Benchmark for C4H32Ca3O26P2 (P-1)

Volume
- calculated, r2SCAN+rVV10: 8.61 Å³/atom
- measured: 8.93 Å³/atom (150 K, diffraction)